{"compound": "CaCuF₆", "space_group": "R-3", "system": "biaxial ε_∥ = -1.6%, (0001) plane", "method": "r2SCAN+D3(BJ)-ATM", "remark": "doubtful: the average over energy may be far from the value at the Fermi level itself, and can even change the other way", "N(E) within ~0.2 eV of E_F [states/eV per atom]": 0.619}
{"compound": "MoS₂Se₆W₃", "space_group": "P3m1", "system": "biaxial ε_∥ = -0.75%, (0001) plane", "method": "r2SCAN+D3(BJ)", "lattice constant a [Å]": 3.238, "lattice parameter c [Å]": 25.89, "mass density [g/cm3]": 8.371, "average nearest-neighbour interatomic distance [Å]": 2.492, "min. Se–1NN distance [Å]": 2.512, "maximum distance from Se to its first-shell neighbors [Å]": 2.517}
{"compound": "InGaTe3", "space_group": "Cmc21", "system": "+1.5% uniaxial strain along [100]", "method": "r2SCAN+D3(BJ)", "lattice constant a [Å]": 4.297, "unit-cell edge length b [Å]": 21.70, "lattice parameter c [Å]": 6.943, "mass density [g/cm3]": 5.820, "average nearest-neighbour interatomic distance [Å]": 2.679, "min. Te–1NN distance [Å]": 2.584}
{"compound": "Hf₃InTi", "space_group": "Imm2", "system": "[100] axis strained uniaxially by +1%", "method": "DFT (r2SCAN)", "volume [A^3/atom]": 21}
{"compound": "AsGa₂P", "space_group": "P3m1", "system": "[11-20], [1-100] shear strain component = +2.25%", "method": "vdW-DF-C09", "calculated band gap [eV]": 0.7, "measured": "unstrained AsGa2P (alloy, F-43m): band gap = 2.0 eV (300 K)"}
{"compound": "Al₅CoNi₄", "space_group": "P4/mmm", "method": "DFT (LDA)", "volume [A^3/atom]": 11}
{"compound": "GeNiTi", "space_group": "Pnma", "system": "biaxial ε_∥ = +1.5%, (001) plane", "method": "PET-OMat-S+D3(BJ) (machine-learned potential)", "volume [A^3/atom]": 14}
{"compound": "InN₄ScY₂", "space_group": "P4/mmm", "system": "biaxial ε_∥ = +3%, (001) plane", "method": "DFT-PBEsol", "volume [A^3/atom]": 14}
{"compound": "Mg4ZnSSeTe3", "space_group": "Cm", "method": "DFT (r2SCAN)", "formation energy from the elements [eV per atom]": -1.1}
{"compound": "SrNiSi2", "space_group": "R-3m", "method": "HISS", "volume [A^3/atom]": 19}
{"compound": "Hf2ZrPt3Zn3", "space_group": "Amm2", "method": "rSCAN", "remark": "doubtful: it includes the strain energy of another functional's geometry", "ΔE_mix vs. P-62m ZrPtZn and P-62m HfPtZn [meV atom⁻¹]": -0.059}
{"compound": "NiRu₅", "space_group": "P-6m2", "system": "in the Ru₅Pt lattice", "method": "WC", "calculated band gap [eV]": 0.0}
{"compound": "KNaRbSb", "space_group": "F-43m", "method": "DFT (r2SCAN)", "electron band mass [m₀]": 0.11}
{"compound": "CaF₆Sn", "space_group": "P312", "method": "DFT (r2SCAN)", "volume [A^3/atom]": 15}
{"compound": "Pd", "system": "biaxial ε_∥ = +1.6%, (110) plane", "method": "hybrid DFT (HSE06)", "volume [A^3/atom]": 15, "measured": "unstrained Pd (Fm-3m): volume = 14.71 Å³/atom (diffraction)"}
{"compound": "F₄Rb₂V", "space_group": "I4/mmm", "method": "LC-ωPBE", "Debye temperature from elastic wave velocities [K]": 296.3}
{"compound": "Cs₄SeTe", "space_group": "P4/mmm", "method": "PBEsol+D3(BJ)-ATM", "volume [A^3/atom]": 49}
{"compound": "BrH₂I₃Tl₂", "space_group": "Fmm2", "system": "biaxial ε_∥ = -1%, (001) plane", "method": "PET-MAD-S 1.6 (machine-learned potential)", "remark": "without LO-TO splitting", "highest optical phonon frequency at Γ [1/cm]": 1280}
{"compound": "AgIn₂LaPt₂", "space_group": "Cccm", "method": "DFT (r2SCAN)", "N(E) within ~0.4 eV of E_F [states/eV per atom]": 0.586}
{"compound": "Zn4S3Se", "space_group": "Pmm2", "method": "DD-RSH-CAM", "calculated minimum direct band gap [eV]": 3.554}
{"compound": "NbO", "space_group": "Pm-3m", "system": "[111] axis strained uniaxially by +0.5%", "method": "DFT (r2SCAN)", "ρ_0λ along c [10⁻¹⁶ Ω m²]": 11.35, "E_strained − E_unstrained [meV atom⁻¹]": 0.301, "uniaxial stress (tension positive) [GPa]": 1.555}
{"compound": "Cd₈S₃Se₅", "space_group": "R3m", "method": "hybrid DFT (HSE06)", "volume [A^3/atom]": 28}
{"compound": "CsKPb2O3", "space_group": "C2", "method": "DFT (LDA)", "formation energy from the elements [eV per atom]": -1.5}
{"compound": "CuTi₅", "space_group": "P4/mmm", "method": "hybrid DFT (HSE06)", "remark": "doubtful: it includes the strain energy of another functional's geometry", "formation energy from the elements [eV per atom]": 0.0}
{"compound": "ilmenite-type O₃TiZn", "space_group": "R-3", "system": "biaxial ε_∥ = -1.2%, (0001) plane", "method": "r2SCAN+D3(BJ)-ATM", "ε_s": 22, "measured": "unstrained O3TiZn (R-3): static permittivity = 21 (ceramic, at microwave frequency)"}
{"compound": "As₄Si₃", "space_group": "Fd-3m", "method": "hybrid DFT (HSE06)", "volume [A^3/atom]": 20}
{"compound": "BN₃Ti₄", "space_group": "Pm-3m", "method": "DFT-PBEsol", "K_0 [GPa]": 269}
{"compound": "chalcopyrite P₂SiZn", "method": "r2SCAN+SOC", "calculated band gap [eV]": 1.6, "measured": "band gap = 2.07 eV (chalcopyrite)"}
{"compound": "O₄SiSr₂", "space_group": "I4/mmm", "method": "AM05", "lowest zone-center optical phonon frequency (negative if imaginary) [1/cm]": 144.0, "⟨ε_∞⟩": 3.816, "static refractive index n(0) averaged over directions": 1.953, "extraordinary minus ordinary refractive index": -0.015, "measured": "O4SiSr2 (P21/c): refractive index = 1.7275 (at 589 nm, least principal value, immersion)"}
{"compound": "C₂HfN₂Ti₃", "space_group": "Cmmm", "method": "r2SCAN+SOC", "volume [A^3/atom]": 10}
{"compound": "As₂Cd₂PSbSi₂", "space_group": "C2", "system": "uniaxial ε_[010] = +2%, ε_⊥ = 0", "method": "r2SCAN+D4+SOC", "E_strained − E_unstrained [meV atom⁻¹]": 3.078, "uniaxial stress (tension positive) [GPa]": 2.005}
{"compound": "MoRuTaV", "space_group": "P4mm", "method": "DFT (r2SCAN)", "mass density [g/cm3]": 11.83, "average nearest-neighbour interatomic distance [Å]": 2.663, "lattice constant a [Å]": 3.109, "lattice parameter c [Å]": 6.227, "⟨d⟩ from the V site to its 8 NNs [Å]": 2.660}